Computed values

rev-vdW-DF2 run on ZrTi2S3Se3 [Cm] finished: average volume per atom = 21.5 Å³ per atom
MS1 run on rock-salt indium arsenide [#225], at p = 4 GPa finished: average volume per atom = 21.8 Å³ per atom [expt.: InAs (F-43m) at ambient pressure: volume = 27.79 Å³/atom (diffraction)]
r²SCAN run on CaAuBi [P63mc], +3% biaxial strain in the (0001) plane, other dimensions held finished: reflectance at 589 nm = 52.93 %, 589 nm refractive index = 4.348, absorption index k at 589 nm = 2.889, 193 nm refractive index = 1.065, absorption index k at 193 nm = 2.029
r²SCAN run on ordered NbSn1.5Ge0.5 [#43], +2.4% strain along the [001] axis, no transverse cell relaxation finished: calculated E_gap = 0.00 eV
SOGGA run on ilmenite-type zinc metasilicate [#148], +1.2% [0001] uniaxial strain finished: average electron effective mass = 0.33 m_e
PET-OMat-S (machine-learned potential) run on Cu2ZnZrSe4 [#39] finished: B_0 = 53 GPa
r2SCAN+D3(BJ) run on Hf2Zr3Se4Te6 [#8], -4.5% [100] uniaxial strain finished: average DOS within approximately ±0.4 eV of the Fermi level = 0.208 states/eV per atom, E_strain = 10.46 meV/atom, applied uniaxial stress (σ > 0 for tension) = -2.668 GPa
r²SCAN run on Ru3Pt2NiAl2 [#123], +3.6% [001]/[110] shear strain finished: average DOS within approximately ±0.2 eV of the Fermi level = 0.921 states/eV per atom, E_strain = 9.401 meV/atom, τ = 6.220 GPa
SevenNet-l3i5 (machine-learned potential) run on Y2Ni5Si2 [#123] finished: average volume per atom = 14.9 Å³ per atom
r2SCAN+D3(BJ) run on WMo3S2Se4Te2 [P3m1] (remark: doubtful: it includes the strain energy of another functional's geometry) finished: formation energy = -0.63 eV per atom
HSE run on higher manganese silicide Mn4Si7, -0.8% [001] uniaxial strain finished: calculated minimum direct band gap = 1.550 eV [expt.: Mn4Si7 (P-4c2): smallest direct gap = 0.9 eV (film, optical absorption)]
SCC-DFTB+LJ (tight binding) run on C18H10O4 [#2] (remark: doubtful) finished: average electron effective mass = 4.12 m_e